Calculations on Na3InS3 (space group #15) with r²SCAN yield a bulk modulus of 28 GPa.
Calculations on NdMn2Si2 (space group #139) with Meep, on r2SCAN yield a contrast of the mask's dense lines of 94.9 % and a mask's difference in best focus between two pitches of 6.8 nm.
As measured, ScNbO4 (P2/c) has a band gap of 4.8 eV (monoclinic wolframite-type, powder, UV-vis diffuse reflectance). Calculations on wolframite-type ScNbO4 (space group P2/c) with HSE06 yield a computed band gap of 5.13 eV.
Calculations on the (101) surface of CsPO2N2H4 (space group P43212) with r²SCAN yield a surface energy of 0.21 J/m2.